Simulation summary

r2SCAN+rVV10 gives Pd replacing Cu in wurtz-stannite MgCu2SiS4 (1 in 8) a net spin moment of the cell of 1 μB and a largest spin moment on one atom of 0.420 μB.
SG4 gives SrZnBiSb in I4/mmm (remark: doubtful: it includes the strain energy of another functional's geometry) an energy of formation of -0.52 eV/atom.
LDA gives a (110) slab of orthorhombic Co-Pt compound CoPt3 in Pmmm, no. 47 (6.6 Å film) a work function of 5.88 eV.
PBEsol gives BaTi4S8 in R-3m an energy of formation of -1.60 eV/atom.
EAM (force field) gives PdNi5 in P-6m2 (remark: without LO-TO splitting) a top optical phonon of 298 cm-1.
HSE06 predicts that a (001) slab of tetragonal Ru-Co-Al compound Ru2CoAl2 in I4/mmm, no. 139 (14.0 Å film) (remark: doubtful: it includes the strain energy of another functional's geometry) has a surface energy of 1.27 J/m2.
BEEF-vdW predicts that orthorhombic Co-Cu-Ag-Al compound Co6CuAg2Al6 in Fmmm, no. 69 has a net moment of 0.46 μB/atom.
r2SCAN+SOC predicts that the (001) surface of Cs2CaF4 in I4/mmm (22.1 Å film) has an ionization energy of 6.30 eV.
r2SCAN+D3(BJ) predicts that monoclinic SnSb3Te6 in Cm, no. 8 has an energy of formation of -0.15 eV/atom.
rMS-RPBEl gives a neutral vacancy on the Co sublattice (next to 4 Co and 8 Ni) in orthorhombic Co-Ni compound CoNi in Pmmn, no. 59 (24-atom cell) a density of states within about 0.4 eV of the Fermi level of 0.920 states/eV per atom, a spin polarisation near the Fermi level of -66.62 %, a net spin moment of the cell of 27.98 μB and a largest spin moment on one atom of 1.914 μB.
PBEsol gives a (101) slab of tetragonal Nb-Ir-Zn compound Nb4Ir5Zn in P4/mmm, no. 123 (8.5 Å film) a surface energy of 2.99 J/m2.
PBEsol gives a (100) slab of tetragonal Hf-Nb-In compound Hf5NbIn2 in I4/mmm, no. 139 (8.7 Å film) a density of states within about 0.2 eV of the Fermi level of 1.142 states/eV per atom.
HSE06 predicts that a slab cut parallel to the (100) plane of scandium cobalt carbide (ScCoC2) (about 12 Å thick) has a work function of 3.76 eV.
r2SCAN predicts that Ba2HgAsBi in Cmc21 has a volume of 36.1 Å³/atom.
PET-OMat-S (machine-learned potential) predicts that trigonal Cd2SnS2Se in P3m1, no. 156 has an elastic constant C44 of 25.65 GPa, a Poisson's ratio (Hill average) of 0.315, a longitudinal speed of sound in a polycrystal of 3.936 km/s, a transverse speed of sound in a polycrystal of 2.045 km/s and an elastic Debye temperature of 238.9 K.
r2SCAN predicts that CoAu2CuSn4 in P3m1 has a density of states within about 0.2 eV of the Fermi level of 0.406 states/eV per atom.
HSE06 predicts that a (010) slab of monoclinic rubidium tin zinc telluride (Rb2SnZn2Te4) in C2/m, no. 12 (6.7 Å film) has an ionization energy of 3.47 eV.
r2SCAN predicts that N replacing Ge (site 2 of 2) in rhombohedral SnGe2Si9 in R3, no. 146 (1 in 8) has a net spin moment of the cell of 1 μB and a largest spin moment on one atom of 0.265 μB.
As measured, Lu2O3 (I213) has a volume of 14.02 Å³/atom (diffraction). r2SCAN+D3(BJ)-ATM gives monoclinic Lu2O3 in C2/m, no. 12 a volume of 12.8 Å³/atom.
HSE06 predicts that a (11-20) slab of trigonal lithium strontium zinc fluoride (LiSrZnF6) in P312, no. 149 (5.1 Å film) (remark: doubtful: it includes the strain energy of another functional's geometry) has a surface energy of 0.31 J/m2.
PET-MAD-S 1.6 (machine-learned potential) predicts that triclinic Mg2Pb2Se3Te in P1, no. 1 has an energy of formation of -0.93 eV/atom.
Experiment gives PtS2 (P-3m1) a band gap of 0.95 eV. HSE06+D3(BJ) gives 1T-PtS2 in P-3m1 a calculated band gap of 1.13 eV.
r2SCAN gives a (010) slab of orthorhombic titanium tungsten cobalt germanide (Ti2WCo3Ge3) in Amm2, no. 38 (10.5 Å film) (remark: doubtful) a work function of 3.85 eV.
r2SCAN+SOC predicts that monoclinic In3AsSb2 in C2/m, no. 12 has a density of states within about 0.4 eV of the Fermi level of 0.351 states/eV per atom.